First-principles data

Formula  Symmetry  System  Method  Result  expt.
B20 RuSi  -  (001) biaxial strain, ε∥ = +2.25%, ε⊥ = 0  DFT (r2SCAN)  computed band gap 0.20 eV  unstrained RuSi (P213): band gap = 0.26 eV (electrical transport)
rhombohedral Al4CCl6O  R3m  -  r²SCAN+D3(BJ)  density 1.844 g/cm³; mean distance to the nearest neighbour 1.946 Å; lattice constant a 12.45 Å; lattice constant c 7.016 Å; mean distance from the Al site to its first shell of neighbours 2.237 Å  -
YRh2Sn  I4/mmm  -  vdW-DF2  density of states within about 0.2 eV of the Fermi level 0.536 states/eV per atom; mean Fermi velocity 4.375 10⁵ m/s  -
B3 BeTe  -  strained +2.25% in shear between [110] and [001]  MACE-MPA-0+D3(BJ) (machine-learned potential)  lowest optical phonon at the zone centre (negative if imaginary) 479.5 cm⁻¹  -